Simulation summary

As measured, unstrained NaPO3 (P21/c) has a volume of 13.00 Å³/atom (diffraction). Within PBE, NaPO₃ (sodium metaphosphate) [R-3c, rhombohedral] (ε_biax = +3% in the (0001) plane) is found to have a volume per atom of 15.2 Å³ per atom.
Within PBEsol, Sc6InN7 [R-3m] (+4.5% biaxial strain in the (0001) plane, other dimensions held) is found to have an average in-plane normal stress (+ tensile, − compressive) of 19.50 GPa.
Within HSE06@PBE, BaPbSn₂O₆ [I-42m, tetragonal] is found to have a calculated lowest direct bandgap of 2.655 eV.
ordered Ba₀.₅Sr₀.₅HfO₃ [P4/mmm, tetragonal] (uniaxial strain ε = -1.2% along [001]) was studied in rev-vdW-DF2, where its electron effective mass equals 0.45 mₑ.
Within PBEsol, LaPdRuSn₂ [I-4m2, tetragonal] (uniaxial strain ε = -1.6% along [001]) is found to have a volume per atom of 21.8 Å³ per atom.
Within PET-OMat-S (machine-learned potential), Li₄AgInPb₂ [R-3m, rhombohedral] is found to have a volume per atom of 19.7 Å³ per atom.
Zr₄Bi₅P₃ [Pm, monoclinic] was studied in LDA, where its density equals 8.907 g/cm3, its mean distance to the closest neighbouring atom equals 2.780 Å, its a equals 6.833 Å, its lattice constant b equals 3.663 Å, its unit cell dimension c equals 11.20 Å and its interaxial angle β in the conventional cell equals 91.59 °.
Within MACE-MPA-0 (machine-learned potential), GdYH₂O₄ [Pm, monoclinic] is found to have a bulk modulus of 112 GPa.
Within PET-OMAD-S (machine-learned potential), ordered Ga₀.₅Al₀.₅As₀.₅Sb₀.₅ [R3m, rhombohedral] (ε_biax = +1.6% in the (0001) plane) is found to have a volume per atom of 26.5 Å³ per atom.
In₂Pd₃Ge [R-3m, rhombohedral] was studied in SevenNet-0 (machine-learned potential), where its bulk modulus equals 122 GPa.
Ti₃Pd₃Ga₂B [Amm2, orthorhombic] was studied in PET-OMat-S (machine-learned potential), where its bulk modulus equals 133 GPa.
tetragonal lanthanum oxychloride [P4/nmm, tetragonal] was studied in HSE06, where its calculated band gap equals 5.78 eV.
Within PBEsol, Nb₅C₂N₃ [R-3m, rhombohedral] is found to have a volume per atom of 10.7 Å³ per atom.
Within PBEsol, Sr₂GaNbN₄ [P4mm, tetragonal] (lattice parameters set to Sr₂GaVN₄ values) is found to have a mean distance to the closest neighbouring atom of 2.031 Å and a mean first-shell distance ⟨R⟩ for the Nb site of 1.849 Å.
Measurements on CsPbCl1.5Br1.5 (alloy, Pnma) find a band gap of 2.6 eV (diffuse reflectance). Within PBEsol, ordered CsPbCl₁.₅Br₁.₅ [Pmmm, orthorhombic] is found to have a calculated lowest direct bandgap of 1.507 eV.
Within PBE, HfZrTi2Si4 [Pm] (+1.5% uniaxial strain along [001]) is found to have a calculated band gap of 0.00 eV.